In the lab, unstrained CaMgSi2O6 (C2/c) shows a volume of 10.98 Å³/atom (diffraction). PET-OMat-S (machine-learned potential) predicts that calcium magnesium disilicate diopside (+0.75% strain applied along the [010] axis) has a volume of 11 Å³ per atom. PET-OMAD-S (machine-learned potential) gives Cu2SeTe (space group P-6m2) (-0.8% uniaxial strain along [0001]) a volume of 18 Å³ per atom. PBE gives YAl3O6 (space group Pm) a calculated band gap of 3.5 eV. PBE gives ordered Hg0.5Zn0.5S (space group R3m) (+2% (0001) biaxial strain) (remark: without LO-TO splitting) a highest zone-center phonon of 301 cm⁻¹. PBE predicts that ordered AlAs0.25P0.75 (space group P-43m) (+1.5% (111) biaxial strain) has a volume of 22 Å³ per atom. PBE predicts that Co2PtCu4 (space group R3m) (-2.4% biaxial strain in the (0001) plane) has a density of states within about 0.2 eV of the Fermi level of 0.740 states/eV per atom, a spin polarisation near the Fermi level of -56.47 % and a largest spin moment on one atom of 1.670 μB. PBE+U+SOC gives CaLaTi2O6 (space group Fm-3m) (at 3 GPa) a volume of 12 Å³ per atom. EAM (force field) gives B11 TiAg ([001] axis strained by +2.25%, remaining dimensions unchanged) an energy relative to the unstrained cell of 3.025 meV/atom and a uniaxial stress, positive in tension of 2.349 GPa. PBEsol predicts that CdHgZnS3 (space group P3m1) (sheared by +6.75% between the [1-100] and [11-20] axes) has a calculated smallest direct gap of 0.385 eV. r2SCAN+rVV10 predicts that Pb2Sn2Se3Te3 (space group Cm) has a density of states within about 0.2 eV of the Fermi level of 0.336 states/eV per atom. r2SCAN+rVV10 predicts that Hf2WVO8 (space group Cmmm) has a magnetic moment of 0.2 μB per atom. PBE gives ordered Sc0.5Ga0.5N (space group P4/mmm) (+1.5% (001) biaxial strain) a strain normal to the (001) plane of -1.162 %. PBEsol gives ordered Al0.75In0.25N (space group I4/mmm) (+2.4% strain applied along the [001] axis) a lattice constant a of 4.236 Å, a lattice constant c of 8.584 Å, a density of 5.429 g/cm³, a mean distance to the nearest neighbour of 2.073 Å, a shortest distance from In to its first shell of neighbours of 2.118 Å and a longest distance from In to its first shell of neighbours of 2.297 Å. In the lab, Mg0.5Zn0.5O (alloy) shows a band gap of 4.5 eV (film). PBEsol gives ordered Mg0.5Zn0.5O (space group Cm) (+0.75% (001) biaxial strain) a calculated band gap of 1.8 eV. When unstrained AgCl (Fm-3m) is measured, the band gap is 3.2 eV (indirect). B3PW91 predicts that rock-salt silver monochloride (space group Fm-3m) ([001] axis strained by +1.6%, remaining dimensions unchanged) has a calculated band gap of 2.2 eV. LDA predicts that Cd6SSe5 (space group Cm) has a formation energy of -0.5 eV per atom.